First-principles data

crystal & symmetry & system & measured & method & remark & result \\
\hline
ordered Mg0.4Zn0.6O & Imm2 & +3.6% biaxial strain in (010), no Poisson relaxation & Mg0.4Zn0.6O (alloy, wurtzite, P63mc): optical gap = 4.35 eV (film, 298 K, approximate, excitonic absorption edge, barrier layers, optical transmittance) & PBEsol & - & calculated minimum vertical band gap 1.241 eV \\
Hf2LaKO6 & P4/mmm & - & - & MACE-MPA-0 (machine-learned potential) & - & lowest zone-center optical phonon frequency (negative if imaginary) -68.72 cm^-1 \\
ordered W0.5Mo0.5Te2 & P-6m2 & at a pressure of 4 GPa & - & GLLB-SC & - & calculated E_gap 0.9 eV \\
ZrSi6C7 & I-4m2 & - & - & PET-OMat-S (machine-learned potential) & - & formation energy from the elements -0.2 eV per atom \\
SnMnIn2Te4 & I-42m & under biaxial strain of -0.8% in the (001) plane & - & PBE & - & total magnetic moment per atom 0.0 Bohr magnetons per atom \\
cubic diamond (C) & - & under biaxial strain of +1% in the (110) plane & unstrained C (diamond, Fd-3m): smallest direct gap = 7.0 eV (approximate, optical spectrum threshold) & r²SCAN & - & calculated minimum vertical band gap 5.606 eV \\
B27 FeB & - & under biaxial strain of +0.8% in the (001) plane & unstrained FeB (Pnma): ordered moment = 1.1 μB (for Fe, 4 K, magnetisation) & r²SCAN & - & density of states within about 0.2 eV of the Fermi energy 0.595 states/eV per atom; spin polarisation of the electronic states near the Fermi level -37.82 %; largest local magnetic moment (spin contribution) 1.977 μB \\
AlGaSc2O6 & R3 & - & - & SevenNet-0 (machine-learned potential) & without LO-TO splitting & highest phonon wavenumber at q = 0 (without LO–TO splitting) 656 cm^-1 \\